Calculated properties

1. Ga5N2PAs2 [R3m], -0.8% biaxial strain in the (0001) plane: PET-OMat-S (machine-learned potential) volume 17.9 A^3/atom
2. MgZn4O5 [Immm], +1% biaxial strain in the (001) plane: MACE-MPA-0+D3(BJ) (machine-learned potential) volume 10.0 A^3/atom
3. Ti2OF5 [Imm2]: SevenNet-l3i5 (machine-learned potential) volume 14.9 A^3/atom
4. laitakarite (Bi4Se3): DFT (PBEsol) volume 29.6 A^3/atom [experiment: volume = 30.08 Å³/atom (diffraction)]
5. Lu2Mo2C3 [C2/m], +0.75% biaxial strain in the (001) plane: DFT (PBEsol) volume 13.9 A^3/atom
6. Ba2Pt4In3Ga [P-4m2]: TM volume 23.2 A^3/atom
7. Pb4Mg2Se5Te [P-3m1]: DFT (PBEsol) volume 26.6 A^3/atom
8. SrNi2Sb2 [I4/mmm]: r2SCAN meta-GGA volume 21.3 A^3/atom
9. TaVN [P4/nmm]: MACE-MPA-0 (machine-learned potential) volume 11.7 A^3/atom
10. Sb5BP6 [C2/m]: TM volume 21.0 A^3/atom
11. B2PN [P-6m2], Pmm2 order with 0% unlike pairs: rev-vdW-DF2 volume 12.2 A^3/atom
12. tricobalt boride [I-42m]: DFT (PBEsol) volume 8.9 A^3/atom [experiment: Co3B (Pnma): volume = 9.54 Å³/atom (diffraction)]
13. MgY3Sn2 [P4/mmm]: r2SCAN meta-GGA volume 26.9 A^3/atom
14. Na2Hg2CaBi2 [R-3m]: vdW-DF-C09 volume 28.9 A^3/atom
15. TaSn2 [Fddd]: DFT (PBEsol) volume 21.9 A^3/atom [experiment: volume = 22.04 Å³/atom (diffraction)]
16. α-carbon tetrafluoride, +1% biaxial strain in the (001) plane: r²SCAN+rVV10 volume 12.1 A^3/atom [experiment: unstrained CF4 (C2/c): volume = 13.32 Å³/atom (diffraction)]